First-principles data

* Y3Ir2Ga2Sb2 [C2/m], +1.5% uniaxial strain along [001]: DFT (PBEsol) longest distance from Ga to its first shell of neighbours 2.524 Å, mean transverse strain -0.491 %
* antifluorite Li2S [Fm-3m]: DFT (PBE) (remark: without LO-TO splitting) highest zone-center phonon 372 cm-1 [experiment: highest zone-centre phonon = 373 cm⁻¹ (powder, Raman spectroscopy)]
* germanous oxide, sheet: DFT (PBE) lowest optical phonon at the zone centre (negative if imaginary) 92.69 cm⁻¹
* BiSb3Se3Te3 [R3m], -0.75% biaxial strain in the (001) plane: r²SCAN+D3(BJ) energy relative to the unstrained cell 0.933 meV/atom, mean in-plane stress, positive in tension -0.651 GPa
* Li2TiO3 [C2/c], -2.4% biaxial strain in the (001) plane: rigid-ion Morse (force field) volume 8.6 Å³/atom
* O10SbTa3 [Pm], under uniaxial strain of +1.6% in the [100] direction: MACE-MPA-0 (machine-learned potential) volume 17.3 Å³/atom
* AsB2N [P-6m2]: r²SCAN+rVV10 calculated smallest direct gap 0.645 eV
* anhydrite (anhydrous calcium sulfate), -3% equibiaxial strain in (010): HSE06@PBE calculated band gap 8.34 eV
* BCPt4 [I4/mmm]: PET-OMat-S (machine-learned potential) lowest optical phonon at the zone centre (negative if imaginary) -310.4 cm⁻¹
* AuI6K2Lu [Fm-3m]: DFT (PBEsol) hole mass (harmonic mean over directions) 0.414 m_e
* ordered Hf0.25Zr0.25Ti0.5Se2 [P3m1], -1% equibiaxial strain in (0001): r²SCAN+D3(BJ) lattice constant a 3.627 Å, lattice constant c 24.46 Å, density 5.942 g/cm³, mean distance to the nearest neighbour 2.607 Å, shortest distance from Ti to its first shell of neighbours 2.567 Å, longest distance from Ti to its first shell of neighbours 2.567 Å
* Mo7Ti [P2/m]: AM05 volume 15.4 Å³/atom
* NiPdPt2 [Pmmm]: DFT-LDA calculated band gap 0.00 eV
* ordered K0.5Na0.5I [R-3m]: r²SCAN0 calculated band gap 5.93 eV
* AlLaO7Si2 [C2]: HSE06@PBE calculated band gap 6.60 eV
* C2SiTi [P3m1]: DFT (PBE) elastic constant C33 356.1 GPa, elastic constant C44 39.68 GPa, Poisson's ratio (Hill average) 0.315, longitudinal speed of sound in a polycrystal 8.959 km/s, transverse speed of sound in a polycrystal 4.655 km/s, elastic Debye temperature 680.8 K
* thorium oxide selenide [P4/nmm]: DFT (PBEsol) volume 18.6 Å³/atom [experiment: volume = 18.88 Å³/atom (100 K, diffraction)]
* SnGeO4 [Cmmm], +3% biaxial strain in the (010) plane, other dimensions held: rigid-ion Morse (force field) (remark: without LO-TO splitting) highest zone-center phonon 852 cm-1
* ordered W0.75Mo0.25S1.5Se0.5 [P3m1]: GFN1-xTB (tight binding) hole mass (harmonic mean over directions) 0.724 m_e
* AlBi2FeO6 [P4/mmm], at a pressure of 1.5 GPa: DFT (PBEsol) volume 10.6 Å³/atom
* HfN6Ti5 [C2/m]: GFN1-xTB (tight binding) volume 9.3 Å³/atom
* AlNiZr [P-62m], +2% equibiaxial strain in (11-20): DFT (PBEsol) density of states within about 0.2 eV of the Fermi level 0.566 states/eV per atom
* AgCa2Co [P4/mmm], +2% equibiaxial strain in (001): DFT (PBEsol) volume 21.7 Å³/atom
* AlO6TiY2 [P4/mmm]: MACE-MPA-0 (machine-learned potential) formation energy -3.22 eV/atom
* Bi2ScAlO6 [P4/mmm], on the lattice of Bi2FeAlO6: DFT (PBE) calculated band gap 1.30 eV
* zinc germanium diarsenide [R3m], strained +5.4% in shear between [1-100] and [0001]: r2SCAN meta-GGA (remark: doubtful: the k-mesh, or the interpolation on it, may be too coarse) density of states within about 0.2 eV of the Fermi level 0.125 states/eV per atom
* cubic CsSrBr3 [Pm-3m]: DFT (PBEsol) mean electronic relative permittivity 2.894, long-wavelength refractive index (mean over directions) 1.701, birefringence (extraordinary less ordinary index) 0.000
* ordered Ge0.8Si0.2 [Imma]: DFT (PBE) calculated smallest direct gap 0.310 eV [experiment: Ge0.8Si0.2 (hexagonal (lonsdaleite, 2H) random alloy, P63/mmc): band gap = 0.57 eV (nanostructure, 4 K, photoluminescence)]
* ordered Hf0.25Ti0.75 [Imm2], under uniaxial strain of +2.4% in the [100] direction: DFT (PBEsol) longest distance from Ti to its first shell of neighbours 3.063 Å, mean transverse strain -0.899 %
* MgPb2SeTe2 [P3m1], at a pressure of 3 GPa: r²SCAN+D3(BJ) bulk modulus 64 GPa
* Na2BiSbO6 [R3]: r2SCAN meta-GGA (remark: doubtful) hole mass (harmonic mean over directions) 5.937 m_e
* Li2CoTiO4 [P1], P1 order: DFT (PBE) (remark: not the ground state) density 4.235 g/cm³, mean distance to the nearest neighbour 1.988 Å, lattice constant a 5.103 Å, lattice constant b 5.891 Å, lattice constant c 5.912 Å